First-principles data

r2SCAN predicts that AsS2 [P-3m1, trigonal] (spin-orbit: if heavy) has a logarithmic average phonon frequency ω_log in r2SCAN, including any spin-orbit correction of 15.6 meV, a clean-limit λ_L (r2SCAN, SOC-corrected where applicable) of 68 nm, a r2SCAN superconducting coherence length in the clean limit, including any spin-orbit correction of 51 nm, a relative width of the superconducting gap distribution on the Fermi surface in r2SCAN, with any spin-orbit coupling correction of 77 % and a λ⟨ω²⟩ (r2SCAN, with any SOC correction) of 302 meV².
r2SCAN+rVV10 predicts that CaPo [Fm-3m, cubic] has an average volume per atom of 34.3 Å³/atom.
phonons alone in PBEsol, at 300 K predicts that the palladium indium arsenide Pd5InAs [P4/mmm, tetragonal] has an electron mean free path λ (300 K) of 31.9 nm.
r2SCAN+rVV10 gives the lithium copper zinc germanide Li6Cu2ZnGe3 [Imm2, orthorhombic] a magnetization M of 0.00 μ_B/atom.
r2SCAN gives the (001) facet of Pt5HgZn4 intermetallic [P4/mmm, tetragonal] a surface energy γ of 1.05 J m-2.
HSE06 gives Li2O2 [P42/mnm] a computed min. direct gap of 5.82 eV. As measured, Li2O2 (P63/mmc) has an optical gap of 3.0 eV (powder, 295 K, UV/Vis diffuse reflectance).
r2SCAN predicts that ScAg3 [I4/mmm] has a B_0 of 99 GPa.
Boltzmann equation in r2SCAN gives the palladium titanium oxide Pd2TiO6 [C2/m, monoclinic] (temperature: 300) a r2SCAN BTE lattice thermal conductivity at 300 K, averaged over x, y and z of 21.96 W m⁻¹ K⁻¹, a κ_lat along the lowest-conductivity axis (T = 300 K, r²SCAN) of 9.47 W m⁻¹ K⁻¹, a r2SCAN anisotropy ratio (max/min) of the lattice thermal conductivity κ_L at 300 K of 4.3, a mean phonon Γ/ω (r2SCAN, 300 K) of 1.9 % and a r2SCAN BTE coherent share of κ_lat at 300 K of 1.92 %.
isotropic Eliashberg theory in r2SCAN gives Cu a T_c (isotropic Migdal–Eliashberg) of 0.0 K.
r2SCAN, without spin-orbit coupling, averaged at 300 K, over all directions gives the tantalum ruthenium phosphide TaRuP [F-43m, cubic] an average hole effective mass of 0.65 m_e.
DD-r2SCANH with spin-orbit coupling predicts that the indium aluminum nitride InAlN2 [P-4m2, tetragonal] has a smallest vertical gap relative to the band gap E_g, both from DD-r2SCANH of 0.00 eV.
r2SCAN, for the best-conducting or the mean polarisation gives the calcium zirconium nitride CaZr2N3 [C2/m, monoclinic] a lowest plasmon energy (best-conducting or mean polarization) of 1.91 eV.
a learned potential, Reuss's bound at 300 K, on a structure that the potential relaxed and DFT didn't gives Os4Te3Se5 [R3, rhombohedral] a MLIP-predicted bulk modulus (Reuss average) at 300 K of 156.6 GPa.
r2SCAN+U, with HSE06's ε∞ gives the barium strontium nickel oxide Ba3SrNiO5 [P4/nmm, tetragonal] a highest optical phonon frequency for q → 0 including the nonanalytic term of 524 cm-1 and a negative-permittivity bandwidth in the 30–330 cm⁻¹ range of 127 cm-1.
r2SCAN+rVV10 predicts that the sodium calcium nitride Na2Ca2N [P-3m1, trigonal] has an average volume per atom of 28.4 Å³/atom.
r2SCAN gives the tungsten silicide WSi2 [P6_222, hexagonal] a volumetric mass density of 9.93 g/cm3, a formation energy with respect to competing phases of 39 meV per atom, a cohesion energy of 6.04 eV per atom and an electronic DOS g(E_F) of 0.02 per eV per atom. Experiment gives WSi2 (I4/mmm) a density of 9.86 g/cm³.